First-principles data

LiBC4As4 in P-43m
functional: r2SCAN+D3(BJ)-ATM
average volume per atom: 29.8 Å3/atom

CdHOBr in P6₃mc, hexagonal
functional: HSE06
average volume per atom: 16.9 Å3/atom

Pd₃In in R3̄m, rhombohedral
functional: PBEsol
average volume per atom: 15.6 Å3/atom

NaCrTiS4 in Cm, at 2.5 GPa
functional: HISS
average volume per atom: 19.4 Å3/atom

Zn4LaCd in P4/mmm
functional: r2SCAN
average volume per atom: 19.1 Å3/atom

C2V3Mo in P-3m1
functional: OFR2
average volume per atom: 11.1 Å3/atom

cubic CaF₂
functional: r2SCAN+D4
average volume per atom: 13.4 Å3/atom
expt.: volume = 13.59 Å³/atom (diffraction)

In₂Al₂P₃As in R3m, rhombohedral, (0001) biaxial strain, ε = -1.5%
functional: GFN1-xTB (tight binding)
average volume per atom: 23.6 Å3/atom

Se in C2/m, monoclinic, at p = 4 GPa
functional: rVV10
average volume per atom: 24.4 Å3/atom
expt.: Se (P21/c) at ambient pressure: volume = 28.47 Å³/atom (173 K, diffraction)

Y₃Zr₃Sb₅As in Cm, monoclinic
functional: PBEsol
average volume per atom: 25.3 Å3/atom

FrPtCl₅F in Cm, monoclinic
functional: HSE06
average volume per atom: 30.0 Å3/atom

AgMgInS₃ in Cm, monoclinic
functional: SCAN+rVV10
average volume per atom: 23.5 Å3/atom